{"formula": "WAl4", "sg": "I4/m, No. 87", "xc": "BLYP", "D(E) averaged from about 0.2 eV below to about 0.2 eV above E_F [states/eV per atom]": 0.526}
{"formula": "fluorite cadmium fluoride", "sg": "Fm-3m, No. 225", "case": "(111) slab, 15.9 Å film", "xc": "DFT (PBE)", "mean nearest-neighbour distance [angstrom]": 2.379, "z_max − z_min of the slab's atomic positions [angstrom]": 14.34, "shortest interatomic distance [angstrom]": 2.378}
{"formula": "Sc3BiO4S2", "sg": "Amm2, No. 38", "xc": "MACE-MPA-0 (machine-learned potential)", "highest Γ-point phonon frequency of the simulation cell [1/cm]": 646.5}
{"formula": "α-Sn", "sg": "Fd-3m", "xc": "CHGNet 0.3.0 (machine-learned potential)", "atomic volume [Å³/atom]": 36.9, "expt.": "volume 34.19 Å³/atom (diffraction)"}